Calculated properties

- VSnPtS6 (Cm), sheet, 2 layers: HSE06+D3(BJ) maximum spin magnetic moment on a single atom 1.119 μB
- Ba3As2O8 (R-3m), substitutional hydrogen on the oxygen site (2-fold site), 1 of 16 replaced: HSE06 (remark: doubtful: differences from other cells or methods may come from unequal k-meshes, smearings or other settings) maximum spin magnetic moment on a single atom 0.188 μB
- Ce3AlC (Pm-3m), Zn substituting for Al, 1 in 8: PBEsol+SOC maximum spin magnetic moment on a single atom 0.267 μB, highest atom-resolved orbital moment mL in absolute value 0.135 μB
- cubic perovskite RbUO3: r2SCAN maximum spin magnetic moment on a single atom 0.889 μB; vs measured: ordered moment 0.2 μB (for U, low-temperature neutron powder diffraction)
- huntite-type LaFe3B4O12: PBEsol+U (remark: not the ground state) maximum spin magnetic moment on a single atom 4.329 μB
- Y2Mo2O7 (Fd-3m): HSE06 maximum spin magnetic moment on a single atom 1.343 μB
- H2MnOCl2(100) slab (Pnma), 4.4 Å thick film: PBEsol maximum spin magnetic moment on a single atom 4.203 μB
- In2MnTeO8 (Cmmm): PBEsol maximum spin magnetic moment on a single atom 2.493 μB